Pb4S2SeTe (#10), -0.5% biaxial strain in the (001) plane / LDA / calculated smallest direct gap: 0.207 eV
yttrium oxide chloride, atomically thin sheet / HSE06@PBE / calculated smallest direct gap: 6.706 eV
spinel MgRh2O4 (#227) / HSE06@PBE / calculated smallest direct gap: 2.903 eV
Ge4SSe2Te (#6), +1% uniaxial strain along [010], other dimensions held / LDA / calculated smallest direct gap: 0.614 eV
strontium hafnium oxide (#38) / HSE03 / calculated smallest direct gap: 5.394 eV; vs experimental value: SrHfO3 (Pnma): band gap = 6.1 eV (film, spectroscopic ellipsometry)
strontium magnesium tetrafluoride (#123) / GGA-PBE / calculated smallest direct gap: 5.792 eV
CdHfAs2O8 (#119) / HSE06@PBE / calculated smallest direct gap: 5.111 eV
CdSiNSb (P3m1), at 1.5 GPa / PBE0 / calculated smallest direct gap: 0.869 eV